Simulation summary

Within rev-vdW-DF2, orthorhombic AlB2As3 (space group Fmm2) is found to have a calculated energy gap of 0.00 eV. hexagonal TaZrN2 (space group P-6) (fixed TaVN2 cell) was studied in DFT-PBEsol, where its calculated energy gap equals 0.00 eV. Within DFT-PBEsol, monoclinic TaNSe (space group P21/c) (+1.6% [010] uniaxial strain) is found to have a calculated energy gap of 0.00 eV. Within PBE+D4, tetragonal LaLuAl2O6 (space group I-42m) (under biaxial strain of +2% in the (001) plane, other dimensions fixed) is found to have a calculated energy gap of 3.92 eV. Within SCAN, orthorhombic Ta2W2CN3 (space group Imm2) (+2.4% strain along [100], no Poisson relaxation) is found to have a calculated energy gap of 0.00 eV. cubic Li3P (space group Fm-3m) was studied in GW (G0W0 from PBE), where its calculated energy gap equals 2.33 eV. Ta3CN2 (space group C2/m) was studied in DFT-PBEsol, where its calculated energy gap equals 0.00 eV. hexagonal BiTeCl (space group P63mc) (ε_biax = +1.6% in the (0001) plane) was studied in PBE0, where its calculated energy gap equals 2.21 eV. In experiments on BiTeCl (P63mc), the band gap is 0.77 eV (an absorption edge that doping may raise slightly, at 5 K, by infrared transmission, on thin flakes). trigonal ordered Ge0.25Si0.75 (space group P3m1) (under biaxial strain of +2% in the (10-10) plane, other dimensions fixed) was studied in hybrid DFT (HSE06), where its calculated energy gap equals 0.88 eV. Within DFT-PBEsol, monoclinic LiGaS2 (space group P21) (+1.2% [100] uniaxial strain) is found to have a calculated energy gap of 2.33 eV. As measured, unstrained LiGaS2 (Pna21) has a band gap of 4.15 eV. w-BN was studied in GW (G0W0 from PBE), where its calculated energy gap equals 6.73 eV. As measured, BN (hexagonal (α-BN), P63/mmc) has a band gap of 6.0 eV (approximate). tetragonal WO3 (space group P4/nmm) was studied in hybrid DFT (HSE06), where its calculated energy gap equals 1.68 eV. When WO3 (phase not stated) is measured, the band gap is 2.7 eV (indirect, approximate). Within B3LYP, tetragonal ordered AlP0.6As0.4 (space group I-4m2) is found to have a calculated energy gap of 2.81 eV. cubic Cs4SnS4 (space group P-43m) was studied in HSE06@PBE, where its calculated energy gap equals 3.20 eV. tetragonal TiPdGe (space group P4/nmm) (fixed MoPdGe cell) was studied in DFT (r2SCAN), where its calculated energy gap equals 0.00 eV. tetragonal ZrPbS (space group P4/nmm) (ε_biax = -4.5% in the (001) plane) was studied in r2SCAN+rVV10, where its calculated energy gap equals 0.00 eV. Within DFT (r2SCAN), Nb3MoSi4 (space group Pm) is found to have a calculated energy gap of 0.00 eV. Within HSE06@PBE, TaSbO5 (space group Pm) (-1.6% biaxial strain in the (100) plane) is found to have a calculated energy gap of 3.56 eV. orthorhombic TiTaRuPt (space group Pmmm) was studied in DFT (r2SCAN), where its calculated energy gap equals 0.00 eV. Within optB88-vdW, NbSi3C4 (space group P3m1) is found to have a calculated energy gap of 0.00 eV. wurtzite GaP (space group P63mc) (ε_biax = +0.75% in the (0001) plane) was studied in DFT (r2SCAN), where its calculated energy gap equals 1.61 eV. Experimentally, GaP (P63mc) has a band gap of 2.19 eV (nanostructure, film, 10 K, photoluminescence excitation). cubic BaTiO3 (space group Pm-3m) (+2% uniaxial strain along [001], other dimensions held) was studied in revPBE, where its calculated energy gap equals 1.81 eV. Experiment gives unstrained BaTiO3 (Pm-3m) a band gap of 3.41 eV (thermal gap from high-temperature equilibrium conductivity (above 600 C), conductivity minimum vs PO2). Within PBE0, hexagonal ordered Mo0.5W0.5Se2 (space group P-6m2) is found to have a calculated energy gap of 2.07 eV. Experiment gives Mo0.5W0.5Se2 (monolayer, P63/mmc) an optical gap of 1.57 eV (monolayer, 300 K, photoluminescence). monoclinic Co2Ag3Cu (space group P2/m) was studied in DFT-PBE, where its calculated energy gap equals 0.00 eV. Within HSE03, orthorhombic ordered Na0.5Li0.5TaSe3 (space group Cmmm) is found to have a calculated energy gap of 0.00 eV. orthorhombic Ta3W2C5 (space group Immm) was studied in PW91, where its calculated energy gap equals 0.00 eV. monoclinic Mn2PI (space group Cm) (-3% strain along [100], no Poisson relaxation) was studied in hybrid DFT (HSE06), where its calculated energy gap equals 1.93 eV. Within HSE06@PBE, AgInSeS (space group I212121) (-1% biaxial strain in the (010) plane) is found to have a calculated energy gap of 1.05 eV. Within PBE0@PBE, GeSi7C8 (space group Cm) is found to have a calculated energy gap of 3.73 eV. tetragonal MnCr2O4 (space group I41md) (ε_biax = +3% in the (100) plane) was studied in HSEsol, where its calculated energy gap equals 3.74 eV. Experimentally, unstrained MnCr2O4 (Fd-3m) has a band gap of 2.5 eV (single crystal, 10 K, optical conductivity onset from reflectivity). trigonal MgCdZn4O6 (space group P3m1) was studied in B3LYP, where its calculated energy gap equals 2.12 eV. rhombohedral MgHfO3 (space group R3c) was studied in HSE06@PBE, where its calculated energy gap equals 7.03 eV.